First-principles data

Calculations on a sheet of MnS2 (P-3m1) (3 layers) with LDA (VWN) yield a calculated band gap of 0.0 eV. In the lab, bulk MnS2 (Pa-3) shows a band gap of 2.0 eV (approximate value quoted from Zhou et al.).
Calculations on Ni8Pt2Fe(100) (#12) (12.3 Å film) with HISS (remark: doubtful: the cells may be in different spin or electronic states, so their differences needn't come from the stated change) yield a work function of 4.7 eV.
With r²SCAN+rVV10, we obtain for a neutral palladium-on-nickel antisite defect in Ni4PdSc (#216) (24-atom cell, from the pure elements) a formation energy of 0.1 eV.
Calculations on Al3FeSc4 (#123) with WC yield a density of states within about 0.4 eV of the Fermi level of 0.490 states/eV per atom.
Calculations on aluminum on the zinc site (site 4 of 6) in Zn3MgS2Se2 (#156) (1 in 18) with optPBE-vdW (remark: doubtful: it includes the strain energy of another functional's geometry) yield a substitution energy of 0.5 eV.
With TPSS, we obtain for FeTi3Sc3Sb2 (#189) a volume of 20 Å³ per atom.
With SOGGA, we obtain for AuSeO4 (I-4) a volume of 15 Å³ per atom.
With DFT-r2SCAN, we obtain for a substitutional nickel atom (site 1 of 2) in Mn (manganese) (#194) (4.17% Ni) (remark: doubtful: the average over energy may be far from the value at the Fermi level itself, and can even change the other way) a density of states within about 0.4 eV of the Fermi level of 1.269 states/eV per atom.
Calculations on cerium on the yttrium site in M-yttrium tantalate (1 in 4) with DFT-HSE06 yield a calculated widest gap near the Fermi level of 3.103 eV, a calculated gap between filled and empty levels of 2.311 eV, a net spin moment of the cell of 1 μB and a largest spin moment on one atom of 0.963 μB. Measurements on undoped YTaO4 (C2/c) find a band gap of 5.0 eV (transmittance).
With DFT-PBEsol, we obtain for indium on the zinc site in ZnHgCd2Te4 (#111) (1 in 4) a substitution energy of 0.9 eV.
Calculations on a neutral missing platinum atom in Pt4CaP2 (#136) (28-atom cell, from the pure elements) with PET-OMAD-S (machine-learned potential) yield a formation energy of 0.7 eV.
With HISS, we obtain for Cs5F4Cl(110) (#12) (8.1 Å film) an electron affinity of 0.7 eV.